Computed values

We ran PBEsol on SnMg4Se2Te3 (space group R3m, no. 160) (-1% (0001) biaxial strain) (remark: without LO-TO splitting) and found that its highest zone-center phonon is 293 cm-1.

We ran PET-OMAD-S (machine-learned potential) on TiSe2 (space group Pbcn) (-0.8% biaxial strain in the (001) plane) (remark: without LO-TO splitting) and found that its highest zone-center phonon is 313 cm-1.

We ran PBEsol on Bi3GaHf2 (space group P-4m2, no. 115) (remark: without LO-TO splitting) and found that its highest zone-center phonon is 174 cm-1.

When Al2Pt2La (space group P4/mmm, no. 123) (at the lattice parameters of LaPt2Zn2) is calculated with PBEsol (remark: without LO-TO splitting), the highest zone-center phonon is 371 cm-1.

When MgScPtCu (space group F-43m) is calculated with LDA (remark: without LO-TO splitting), the highest zone-center phonon is 293 cm-1.

When YLaGeSe (space group R3m, no. 160) is calculated with PET-MAD-S 1.6 (machine-learned potential) (remark: without LO-TO splitting), the highest zone-center phonon is 183 cm-1.

When Ag6AsPS8 (space group Pm, no. 6) (-2.4% axial strain in the [100] direction) is calculated with CHGNet 0.3.0 (machine-learned potential) (remark: without LO-TO splitting), the highest zone-center phonon is 390 cm-1.

We ran r²SCAN on diamond cubic tin ((110) plane strained biaxially by +1%, remaining dimensions unchanged) (remark: without LO-TO splitting) and found that its highest zone-center phonon is 184 cm-1. Experimentally, Sn (alpha (diamond cubic), Fd-3m) has a highest zone-centre phonon of 196.7 cm⁻¹ (film, 300 K, Raman mapping).

We ran PBEsol on indium nitride (space group P-6m2, no. 187) (remark: without LO-TO splitting) and found that its highest zone-center phonon is 298 cm-1. Measurements on InN (F-43m) find a highest zone-centre phonon of 457 cm⁻¹ (film, Raman scattering).

We ran r²SCAN+D3(BJ) on tetraarsenic triselenide (space group R-3m, no. 166) (under 1.5 GPa pressure) (remark: without LO-TO splitting) and found that its highest zone-center phonon is 284 cm-1.

We ran HISS on potassium metagallate (space group Pna2_1, no. 33) (remark: without LO-TO splitting) and found that its highest zone-center phonon is 838 cm-1.

When MnAuPt6 (space group Fm-3m, no. 225) is calculated with PBEsol (remark: not the ground state; without LO-TO splitting), the highest zone-center phonon is 202 cm-1.

When Al4Ni3Fe (space group P4/mmm, no. 123) (+2.4% (100) biaxial strain) is calculated with r²SCAN (remark: without LO-TO splitting), the highest zone-center phonon is 357 cm-1.

When Cd5MgS2Te4 (space group P3m1, no. 156) (under 6 GPa pressure) is calculated with PET-OMAD-S (machine-learned potential) (remark: without LO-TO splitting), the highest zone-center phonon is 403 cm-1.

When tellurantimony (antimony telluride) (applied [11-20]–[0001] shear of +2.4%) is calculated with r²SCAN+D3(BJ) (remark: without LO-TO splitting), the highest zone-center phonon is 174 cm-1. In the lab, unstrained Sb2Te3 (rhombohedral, R-3m) shows a highest zone-centre phonon of 165 cm⁻¹ (Raman spectroscopy).

When PtHf2Se3STe2 (space group Cm, no. 8) is calculated with SevenNet-l3i5+D3(BJ) (machine-learned potential) (remark: without LO-TO splitting), the highest zone-center phonon is 294 cm-1.

We ran HSE06 on bismuth oxide (space group R-3c, no. 167) (remark: without LO-TO splitting) and found that its highest zone-center phonon is 552 cm-1.

We ran PET-OMat-S (machine-learned potential) on Li2CsAs (space group Pmmn, no. 59) (remark: without LO-TO splitting) and found that its highest zone-center phonon is 425 cm-1.

We ran r²SCAN on 2H-ScCuO2 (space group P63/mmc) (at 5 GPa) (remark: without LO-TO splitting) and found that its highest zone-center phonon is 778 cm-1.

We ran HSE06 on AlGaNP (space group P-4m2, no. 115) (remark: without LO-TO splitting) and found that its highest zone-center phonon is 623 cm-1.

We ran LDA on AlInSbBi (space group Pmm2, no. 25) (remark: without LO-TO splitting) and found that its highest zone-center phonon is 295 cm-1.

When RbGaGe (space group P63/mmc) is calculated with SevenNet-0+D3(BJ) (machine-learned potential) (remark: without LO-TO splitting), the highest zone-center phonon is 204 cm-1.

When Sc3AsS2Se4 (space group Cm) (+0.75% uniaxial strain along [010]) is calculated with MACE-MPA-0+D3(BJ) (machine-learned potential) (remark: without LO-TO splitting), the highest zone-center phonon is 299 cm-1.

When NiW (space group Cmcm, no. 63) is calculated with HSE06 (remark: without LO-TO splitting), the highest zone-center phonon is 315 cm-1.

When In2CF2 (space group P-3m1, no. 164) is calculated with LDA (remark: without LO-TO splitting), the highest zone-center phonon is 462 cm-1.

We ran PBEsol on GaHf2N (space group P6_3/mmc, no. 194) (+1.5% axial strain in the [1-100] direction) (remark: without LO-TO splitting) and found that its highest zone-center phonon is 552 cm-1.

We ran r²SCAN on HfMgN2 (space group R-3m, no. 166) (remark: without LO-TO splitting) and found that its highest zone-center phonon is 661 cm-1.

We ran PET-OMAD-S (machine-learned potential) on zinc-blende gallium antimonide (remark: without LO-TO splitting) and found that its highest zone-center phonon is 214 cm-1. In experiments on GaSb (F-43m), the highest zone-centre phonon is 225.6 cm⁻¹ (zinc blende, Raman scattering).

We ran PBEsol on YLi3As2 (space group P-3m1, no. 164) (remark: without LO-TO splitting) and found that its highest zone-center phonon is 453 cm-1.

We ran SevenNet-l3i5 (machine-learned potential) on ZnSr2Se2F2 (space group P-4m2, no. 115) (at the lattice parameters of Sr2ZnTe2F2) (remark: without LO-TO splitting) and found that its highest zone-center phonon is 241 cm-1.

When Mg5PdZn (space group P4/mmm) is calculated with PBEsol (remark: without LO-TO splitting), the highest zone-center phonon is 292 cm-1.

We ran PET-MAD-S 1.6 (machine-learned potential) on ordered Al0.8Ga0.2N (space group R-3m, no. 166) (remark: without LO-TO splitting) and found that its highest zone-center phonon is 822 cm-1.